At the r²SCAN level, Pt<sub>5</sub>MnMg<sub>4</sub> [P4/mmm] shows a plasma frequency of 5.03 eV, a rms Fermi velocity of 8.12 ×10⁵ m/s, a resistivity times mean free path of 17.0 ×10⁻¹⁶ Ω m², a lowest plasma frequency of 4.48 eV, a highest plasma frequency of 5.29 eV and a resistivity times mean free path along best axis of 16.1 ×10⁻¹⁶ Ω m².

At the r²SCAN level, La2Pd4AgSb3 [P-4m2] shows a resistivity times mean free path along worst axis of 63.2 ×10⁻¹⁶ Ω m².

At the r²SCAN level, InMg<sub>2</sub>La<sub>8</sub> [C2/m] shows a calculated band gap of 0.00 eV.

At the r²SCAN level, InCu<sub>4</sub>Y<sub>2</sub>Ge<sub>3</sub> [P-4m2] shows an interband ε2 (3 eV) of 14 and an interband ε2 (5 eV) of 7.9.

According to r²SCAN+rVV10, SnBaS<sub>2</sub> [Pm] has a hole mass (along b) of 0.27 m_e, a hole mass (at 6° from a) of 0.29 m_e and a hole mass (at 6° from the normal to the ab plane) of 1.8 m_e.

According to GW (G₀W₀@r²SCAN), double perovskite TiZnLa<sub>2</sub>O<sub>6</sub> has a calculated least direct gap of 5.01 eV, a quasiparticle weight at valence top of 0.77, a quasiparticle weight at conduction bottom of 0.75, a calculated band gap with spin-orbit coupling of 5.00 eV and a calculated least direct gap with spin-orbit coupling of 5.00 eV. As measured, it has a band gap of 3.9 eV (powder, diffuse reflectance).

At the r²SCAN level, GaInAu<sub>6</sub>Ba<sub>2</sub> [C2/m] shows an absorption of a small sphere in water (400 to 700 nm) of 28 μm²/μm³ and an absorption of a small sphere in water (700 to 1350 nm) of 5.2 μm²/μm³.

According to HSE, C<sub>4</sub>H<sub>6</sub>O<sub>3</sub> [P2<sub>1</sub>/c] has a calculated band gap of 7.84 eV.